Simulation summary

At the HSE06+D3 level, C<sub>4</sub>H<sub>5</sub>BrN<sub>2</sub>O (P-1) shows a unit-cell parameter a of 6.142 angstrom, a b-axis lattice constant of 7.017 angstrom, a lattice constant c of 7.618 angstrom, a ρ of 2.003 g/cm3, a mean NN distance of 1.224 angstrom and a d<sub>min</sub>(C–first shell) of 1.087 angstrom.

At the r2SCAN level, Hf<sub>3</sub>Ge<sub>2</sub> (P4/mbm) (at 5 GPa) shows a unit-cell parameter a of 7.055 angstrom, a lattice constant c of 3.643 angstrom, a ρ of 12.47 g/cm3, a mean NN distance of 2.671 angstrom, a d<sub>min</sub>(Ge–first shell) of 2.598 angstrom and a d<sub>max</sub> from Ge to its first coordination shell of 2.810 angstrom. Experiment gives Hf3Ge2 (U3Si2 type, P4/mbm) at ambient pressure a = 7.06, c = 3.72 Å.

According to r2SCAN, TaNb<sub>2</sub>MoC<sub>4</sub> (Cm) has a unit-cell parameter a of 10.39 angstrom, a b-axis lattice constant of 3.141 angstrom, a lattice constant c of 5.482 angstrom, a ρ of 9.623 g/cm3, a mean NN distance of 2.194 angstrom and a ∠(a, c) of the conventional cell of 100.0 degrees.

At the HSE06 level, Bi2S3 (P31c) (+0.8% biaxial strain in the (0001) plane) shows a unit-cell parameter a of 9.385 angstrom, a lattice constant c of 7.122 angstrom, a ρ of 6.286 g/cm3, a mean NN distance of 2.549 angstrom, a d<sub>min</sub>(S–first shell) of 2.520 angstrom and a d<sub>max</sub> from S to its first coordination shell of 2.941 angstrom. In experiments on unstrained Bi2S3 (Pnma), the density is 6.82 g/cm³.

According to HSE06+D3, C<sub>18</sub>H<sub>14</sub>O<sub>2</sub>Se<sub>2</sub> (P-1) (-1.5% biaxial strain in the (001) plane) has a unit-cell parameter a of 3.888 angstrom, a b-axis lattice constant of 9.942 angstrom, a lattice constant c of 10.99 angstrom, a ρ of 1.788 g/cm3, a mean NN distance of 1.172 angstrom and a d<sub>min</sub>(C–first shell) of 1.083 angstrom.

According to r2SCAN+rVV10, MnNiSeS (Pmm2) has a unit-cell parameter a of 3.595 angstrom, a b-axis lattice constant of 3.623 angstrom, a lattice constant c of 5.263 angstrom, a ρ of 5.442 g/cm3, a mean NN distance of 2.206 angstrom and a d<sub>min</sub>(Ni–first shell) of 2.175 angstrom.

At the r2SCAN+rVV10 level, W<sub>2</sub>MoVTe<sub>8</sub> (P3m1) (-0.75% biaxial strain in the (0001) plane) shows a unit-cell parameter a of 3.533 angstrom, a lattice constant c of 28.45 angstrom, a ρ of 8.288 g/cm3, a mean NN distance of 2.716 angstrom, a d<sub>min</sub>(Mo–first shell) of 2.721 angstrom and a d<sub>max</sub> from Mo to its first coordination shell of 2.722 angstrom.

At the rVV10 level, C<sub>5</sub>H<sub>5</sub>NTe<sub>3</sub> (P-1) (at 3 GPa) shows a unit-cell parameter a of 4.191 angstrom, a b-axis lattice constant of 6.900 angstrom, a lattice constant c of 13.21 angstrom, a ρ of 4.181 g/cm3, a mean NN distance of 1.413 angstrom and a d<sub>min</sub>(N–first shell) of 1.382 angstrom.

According to PBEsol, Am<sub>2</sub>O<sub>2</sub>BrCl (P4mm) has a unit-cell parameter a of 3.931 angstrom, a lattice constant c of 7.082 angstrom, a ρ of 9.614 g/cm3, a mean NN distance of 2.562 angstrom, a d<sub>min</sub>(Br–first shell) of 3.163 angstrom and a d<sub>max</sub> from Br to its first coordination shell of 3.387 angstrom.

According to PBEsol, Ag<sub>5</sub>Al<sub>6</sub> (Immm) has a unit-cell parameter a of 4.223 angstrom, a b-axis lattice constant of 6.992 angstrom, a lattice constant c of 12.52 angstrom, a ρ of 6.299 g/cm3, a mean NN distance of 2.688 angstrom and a d<sub>min</sub>(Al–first shell) of 2.653 angstrom.

According to PBEsol, Fe<sub>7</sub>Al<sub>2</sub> (P-3m1) (at 2.5 GPa) has a unit-cell parameter a of 3.990 angstrom, a lattice constant c of 7.298 angstrom, a ρ of 7.344 g/cm3, a mean NN distance of 2.384 angstrom, a d<sub>min</sub>(Fe–first shell) of 2.323 angstrom and a d<sub>max</sub> from Fe to its first coordination shell of 2.830 angstrom.

At the r2SCAN level, In<sub>3</sub>Ga<sub>2</sub>As<sub>5</sub> (C2) shows a unit-cell parameter a of 13.21 angstrom, a b-axis lattice constant of 5.934 angstrom, a lattice constant c of 9.350 angstrom, a ρ of 5.474 g/cm3, a mean NN distance of 2.514 angstrom and a ∠(a, c) of the conventional cell of 134.7 degrees.

At the r2SCAN level, MnFe<sub>8</sub>Ni<sub>3</sub> (Pmmm) (at 5 GPa) shows a unit-cell parameter a of 3.989 angstrom, a b-axis lattice constant of 4.014 angstrom, a lattice constant c of 8.546 angstrom, a ρ of 8.225 g/cm3, a mean NN distance of 2.442 angstrom and a d<sub>min</sub>(Ni–first shell) of 2.443 angstrom.

At the r2SCAN level, Ti5Ta (Amm2) shows a unit-cell parameter a of 4.683 angstrom, a b-axis lattice constant of 3.006 angstrom, a lattice constant c of 14.89 angstrom, a ρ of 6.656 g/cm3 and a mean NN distance of 2.861 angstrom.

According to r2SCAN, MgZr<sub>2</sub>Pt<sub>9</sub> (P4/mmm) (+1% biaxial strain in the (110) plane) has a unit-cell parameter a of 4.005 angstrom, a lattice constant c of 12.03 angstrom, a ρ of 16.89 g/cm3, a mean NN distance of 2.804 angstrom, a d<sub>min</sub>(Zr–first shell) of 2.801 angstrom and a d<sub>max</sub> from Zr to its first coordination shell of 2.887 angstrom.

At the r2SCAN level, HgInPSe (R3m) shows a unit-cell parameter a of 4.237 angstrom, a lattice constant c of 21.17 angstrom, a ρ of 6.438 g/cm3 and a mean NN distance of 2.538 angstrom.

According to r2SCAN, HfTiRh<sub>6</sub>In<sub>4</sub> (Amm2) (+1% biaxial strain in the (001) plane) has a unit-cell parameter a of 6.871 angstrom, a b-axis lattice constant of 4.427 angstrom, a lattice constant c of 13.01 angstrom, a ρ of 10.94 g/cm3, a mean NN distance of 2.713 angstrom and a d<sub>min</sub>(Rh–first shell) of 2.668 angstrom.

According to r2SCAN, TaMoNiAl<sub>9</sub> (R3) (at 5 GPa) has a unit-cell parameter a of 4.811 angstrom, a lattice constant c of 26.04 angstrom, a ρ of 5.521 g/cm3, a mean NN distance of 2.644 angstrom, a d<sub>min</sub>(Ta–first shell) of 2.700 angstrom and a d<sub>max</sub> from Ta to its first coordination shell of 2.779 angstrom.

According to HSE06, Cu2CdGeSe2Te2 (C2) (-0.8% biaxial strain in the (010) plane) has a unit-cell parameter a of 12.83 angstrom, a b-axis lattice constant of 6.055 angstrom, a lattice constant c of 5.940 angstrom, a ρ of 5.831 g/cm3, a mean NN distance of 2.490 angstrom and a d<sub>min</sub>(Se–first shell) of 2.401 angstrom.

At the PBEsol level, VAg<sub>8</sub> (I4/mmm) (no spin) shows a unit-cell parameter a of 8.709 angstrom, a lattice constant c of 3.877 angstrom, a ρ of 10.32 g/cm3 and a mean NN distance of 2.798 angstrom.

At the r2SCAN level, Co<sub>5</sub>Ni<sub>3</sub> (Cmmm) (+1.5% uniaxial strain along [100]) shows a unit-cell parameter a of 7.033 angstrom, a b-axis lattice constant of 7.081 angstrom, a lattice constant c of 3.424 angstrom, a ρ of 9.169 g/cm3, a mean NN distance of 2.446 angstrom and a d<sub>min</sub>(Ni–first shell) of 2.434 angstrom.

According to PBEsol, CuCr2Se4 (Fd-3m) (-2.25% uniaxial strain along [111]) has a unit-cell parameter a of 10.20 angstrom, a ρ of 6.055 g/cm3, a mean NN distance of 2.376 angstrom, a d<sub>min</sub>(Cr–first shell) of 2.477 angstrom, a d<sub>max</sub> from Cr to its first coordination shell of 2.482 angstrom and a ⟨ε<sub>⊥</sub>⟩ of 0.766 %. In experiments on unstrained CuCr2Se4 (Fd-3m), a = 10.335 Å (powder, X-ray diffraction). In experiments on unstrained CuCr2Se4 (spinel, Fd-3m), the density is 5.818 g/cm³ (ceramic, X-ray density).

According to HSE06, CsLiZrF<sub>6</sub> (P312) (+1.5% biaxial strain in the (0001) plane) has a unit-cell parameter a of 5.588 angstrom, a lattice constant c of 6.437 angstrom, a ρ of 3.292 g/cm3, a mean NN distance of 2.139 angstrom, a d<sub>min</sub>(Li–first shell) of 2.101 angstrom and a d<sub>max</sub> from Li to its first coordination shell of 2.101 angstrom.

According to r2SCAN+D3(BJ), NbW<sub>2</sub>S<sub>5</sub>Te (Cm) (-1.5% biaxial strain in the (010) plane) has a unit-cell parameter a of 12.54 angstrom, a b-axis lattice constant of 3.311 angstrom, a lattice constant c of 9.820 angstrom, a ρ of 7.188 g/cm3, a mean NN distance of 2.436 angstrom and a d<sub>min</sub>(W–first shell) of 2.373 angstrom.

At the r2SCAN level, D022 NbNi<sub>3</sub> (+0.75% biaxial strain in the (001) plane) shows a unit-cell parameter a of 3.632 angstrom, a lattice constant c of 7.359 angstrom, a ρ of 9.202 g/cm3, a mean NN distance of 2.568 angstrom, a d<sub>min</sub>(Ni–first shell) of 2.568 angstrom and a d<sub>max</sub> from Ni to its first coordination shell of 2.585 angstrom. Measurements on unstrained NbNi3 (γ'' (body-centred tetragonal), I4/mmm) find a = 3.624, c = 7.406 Å.

According to r2SCAN, Ni3Sn (P63/mmc) (+1% uniaxial strain along [11-20]) has a unit-cell parameter a of 5.250 angstrom, a lattice constant c of 4.200 angstrom, a ρ of 9.702 g/cm3, a mean NN distance of 2.540 angstrom, a d<sub>min</sub>(Ni–first shell) of 2.512 angstrom and a d<sub>max</sub> from Ni to its first coordination shell of 2.772 angstrom. Measurements on unstrained Ni3Sn (DO19 (r), P63/mmc) find a = 5.286, c = 4.243 Å.

At the PBEsol level, Ti3Ag3Au (Cmmm) shows a unit-cell parameter a of 4.686 angstrom, a b-axis lattice constant of 20.90 angstrom, a lattice constant c of 4.687 angstrom, a ρ of 9.609 g/cm3, a mean NN distance of 2.748 angstrom and a d<sub>min</sub>(Au–first shell) of 2.734 angstrom.

According to r2SCAN, TiNiAl<sub>6</sub> (C2) (-0.8% uniaxial strain along [100]) has a unit-cell parameter a of 8.757 angstrom, a b-axis lattice constant of 11.64 angstrom, a lattice constant c of 7.656 angstrom, a ρ of 3.792 g/cm3, a mean NN distance of 2.673 angstrom and a d<sub>min</sub>(Al–first shell) of 2.633 angstrom.

According to r2SCAN, CoGaGe (Pnma) (-1.5% biaxial strain in the (001) plane) has a unit-cell parameter a of 7.652 angstrom, a b-axis lattice constant of 3.919 angstrom, a lattice constant c of 5.654 angstrom, a ρ of 7.884 g/cm3, a mean NN distance of 2.363 angstrom and a d<sub>min</sub>(Co–first shell) of 2.350 angstrom.

According to PBEsol, UCu<sub>2</sub>Si<sub>2</sub> (I4/mmm) has a unit-cell parameter a of 3.899 angstrom, a lattice constant c of 9.938 angstrom, a ρ of 9.261 g/cm3 and a mean NN distance of 2.472 angstrom. Experiment gives it a = 3.984, c = 9.946 Å (ThCr2Si2 type).

At the PBEsol level, TaMnIr<sub>2</sub> (Pmmm) (+0.75% biaxial strain in the (001) plane) (remark: not the ground state) shows a unit-cell parameter a of 3.782 angstrom, a b-axis lattice constant of 3.905 angstrom, a lattice constant c of 3.861 angstrom, a ρ of 18.07 g/cm3, a mean NN distance of 2.702 angstrom and a d<sub>min</sub>(Mn–first shell) of 2.702 angstrom.

According to PBEsol, VAu<sub>4</sub> (C2/m) (-2.4% biaxial strain in the (001) plane) has a unit-cell parameter a of 8.851 angstrom, a b-axis lattice constant of 3.879 angstrom, a lattice constant c of 6.458 angstrom, a ρ of 17.27 g/cm3, a mean NN distance of 2.762 angstrom and a d<sub>min</sub>(V–first shell) of 2.761 angstrom.